Calculations on CoNi [P4/mmm] (-0.75% biaxial strain in the (001) plane) with DFT (PBEsol) yield a lattice constant a of 2.425 Å, a lattice constant c of 10.50 Å, a density of 9.487 g/cm³, a mean distance to the nearest neighbour of 2.425 Å, a shortest distance from Ni to its first shell of neighbours of 2.425 Å and a longest distance from Ni to its first shell of neighbours of 2.459 Å. With DFT (PBEsol), we obtain for Sc$_2$InGaO$_6$ [P$\bar{3}$m1, No. 164] a lattice constant a of 3.368 Å, a lattice constant c of 12.40 Å, a density of 5.049 g/cm³ and a mean distance to the nearest neighbour of 2.062 Å. Calculations on Au$_3$CuSn$_4$ [P2/m, No. 10] (-0.8% equibiaxial strain in (010)) with r2SCAN meta-GGA yield a lattice constant a of 5.413 Å, a lattice constant b of 4.364 Å, a lattice constant c of 7.379 Å, a density of 10.76 g/cm³, a mean distance to the nearest neighbour of 2.732 Å and a shortest distance from Sn to its first shell of neighbours of 2.754 Å. With DFT (PBEsol), we obtain for InGaAlP3 [Imm2] a lattice constant a of 3.946 Å, a lattice constant b of 3.953 Å, a lattice constant c of 16.83 Å, a density of 3.852 g/cm³ and a mean distance to the nearest neighbour of 2.398 Å. With DFT (PBEsol), we obtain for MgZn3O4 [P3m1] (+0.5% biaxial strain in the (11-20) plane) a lattice constant a of 3.259 Å, a lattice constant c of 10.42 Å, a density of 4.956 g/cm³, a mean distance to the nearest neighbour of 1.976 Å, a shortest distance from Mg to its first shell of neighbours of 1.964 Å and a longest distance from Mg to its first shell of neighbours of 1.988 Å. With DFT (PBEsol), we obtain for IrCoAl$_2$ [P4/mmm, No. 123] (+1% uniaxial strain parallel to [110]) a lattice constant a of 2.934 Å, a lattice constant c of 5.775 Å, a density of 10.19 g/cm³, a mean distance to the nearest neighbour of 2.494 Å, a shortest distance from Co to its first shell of neighbours of 2.469 Å and a longest distance from Co to its first shell of neighbours of 2.489 Å. With DFT (PBE), we obtain for Mn$_3$Co$_2$Ni [P4/mmm, No. 123] (-0.8% equibiaxial strain in (001)) a lattice constant a of 2.860 Å, a lattice constant c of 8.691 Å, a density of 7.973 g/cm³, a mean distance to the nearest neighbour of 2.481 Å, a shortest distance from Ni to its first shell of neighbours of 2.512 Å and a longest distance from Ni to its first shell of neighbours of 2.512 Å. Calculations on marcasite-type RuSb$_2$ with r2SCAN meta-GGA yield a lattice constant a of 5.976 Å, a lattice constant b of 6.714 Å, a lattice constant c of 3.214 Å, a density of 8.875 g/cm³ and a mean distance to the nearest neighbour of 2.643 Å. In the lab, RuSb2 (Pnnm) shows a = 5.951, b = 6.674, c = 3.179 Å (X-ray diffraction, on the paper's own axes) and a density of 9.18 g/cm³ (loellingite, 298 K). With DFT (PBE), we obtain for a nanosheet of Hf$_2$S$_3$Se (uniaxial strain ε$_{yy}$ = +0.75%, y in-plane and ⊥ shortest lattice vector) a lattice constant a of 3.669 Å, a lattice constant b of 6.406 Å, a mean distance to the nearest neighbour of 2.572 Å, a height between the outermost atoms of 3.050 Å, a shortest distance from S to its first shell of neighbours of 2.542 Å and a longest distance from S to its first shell of neighbours of 2.561 Å. Calculations on Fe$_2$PtNi$_9$ [Cmmm, No. 65] with DFT (PBEsol) yield a lattice constant a of 5.004 Å, a lattice constant b of 15.00 Å, a lattice constant c of 3.506 Å, a density of 10.54 g/cm³, a mean distance to the nearest neighbour of 2.448 Å and a shortest distance from Pt to its first shell of neighbours of 2.502 Å. With DFT (PBE), we obtain for Nb5C2N3 [Immm] (+1.2% biaxial strain in the (001) plane) a lattice constant a of 3.177 Å, a lattice constant b of 4.480 Å, a lattice constant c of 15.67 Å, a density of 7.899 g/cm³, a mean distance to the nearest neighbour of 2.209 Å and a shortest distance from N to its first shell of neighbours of 2.229 Å. With r2SCAN meta-GGA, we obtain for Ti$_5$C$_2$N$_3$ [C2/m, No. 12] (+1.5% equibiaxial strain in (001)) a lattice constant a of 9.710 Å, a lattice constant b of 4.331 Å, a lattice constant c of 6.787 Å, a density of 5.075 g/cm³, a mean distance to the nearest neighbour of 2.118 Å and a shortest distance from C to its first shell of neighbours of 2.102 Å. With DFT (PBE), we obtain for SnSi3Ge4 [Amm2] (-2.4% biaxial strain in the (010) plane) a lattice constant a of 3.969 Å, a lattice constant b of 8.258 Å, a lattice constant c of 11.26 Å, a density of 4.442 g/cm³, a mean distance to the nearest neighbour of 2.431 Å and a shortest distance from Sn to its first shell of neighbours of 2.552 Å. Calculations on MnP-type NiSi [Pnma, No. 62] (+1.5% equibiaxial strain in (001)) with DFT (PBEsol) yield a lattice constant a of 5.158 Å, a lattice constant b of 3.426 Å, a lattice constant c of 5.417 Å, a density of 6.021 g/cm³, a mean distance to the nearest neighbour of 2.276 Å and a shortest distance from Si to its first shell of neighbours of 2.276 Å. As measured, NiSi (Pnma) has a = 5.15, b = 3.35, c = 5.6 Å (powder, X-ray diffraction, on the paper's own axes). As measured, unstrained NiSi (Pnma) has a density of 5.92 g/cm³. Calculations on Ga4Al4P7As [P3m1] (-0.5% uniaxial strain along [0001]) with DFT (PBEsol) yield a lattice constant a of 3.870 Å, a lattice constant c of 25.32 Å, a density of 3.432 g/cm³, a mean distance to the nearest neighbour of 2.364 Å, a shortest distance from P to its first shell of neighbours of 2.352 Å and a longest distance from P to its first shell of neighbours of 2.371 Å. Calculations on Mo$_2$Mn$_4$Fe$_{11}$C$_5$ [C2/m, No. 12] with DFT (PBE) yield a lattice constant a of 10.55 Å, a lattice constant b of 7.537 Å, a lattice constant c of 6.441 Å and a β of the conventional cell of 119.9 °.